Simulation summary

DFT (r2SCAN) gives LaAg₂Pb₂ (I4/mmm) an atomic volume of 26.6 Å³ per atom.

DFT (r2SCAN) predicts that CrPt (Pmma) (remark: not the ground state; doubtful) has an atomic volume of 13.2 Å³ per atom.

PET-OMat-S (machine-learned potential) predicts that AuIn₂ (Pnma) (biaxially strained by +0.8% in the (100) plane) has an atomic volume of 23.7 Å³ per atom. As measured, unstrained AuIn2 (Fm-3m) has a volume of 22.91 Å³/atom (diffraction).

optB88-vdW predicts that copper (Cu) (I4/mmm) has an atomic volume of 12.0 Å³ per atom. Experimentally, Cu (Fm-3m) has a volume of 11.81 Å³/atom (diffraction).

r2SCAN+D3(BJ) gives SrCuSF (P4/nmm) an atomic volume of 16.5 Å³ per atom. When it is measured, the volume is 16.94 Å³/atom (diffraction).

DFT (r2SCAN) predicts that BeAg₂SnSe₄ (I4̄2m) (biaxially strained by -1% in the (001) plane) has an atomic volume of 24.2 Å³ per atom.

MACE-MPA-0 (machine-learned potential) gives MnCo2Al (Fm-3m) an atomic volume of 11.7 Å³ per atom.

DFT-PBEsol gives Fe₄CuAl₅ (P4/mmm) an atomic volume of 11.8 Å³ per atom.

DFT (r2SCAN) gives Pt₃S₄ (R3̄m) (under 1 GPa pressure) an atomic volume of 18.1 Å³ per atom.

DFT (r2SCAN) gives ordered In₂BiSe₀.₅S₀.₅ (I4̄m2) an atomic volume of 27.3 Å³ per atom.

DFT-PBEsol gives Ir3CuAl6 (P3m1) (+1% biaxial strain in the (0001) plane) an atomic volume of 15.6 Å³ per atom.

DFT (r2SCAN) gives VNbCN (C2/m) (under 3 GPa pressure) an atomic volume of 10.0 Å³ per atom.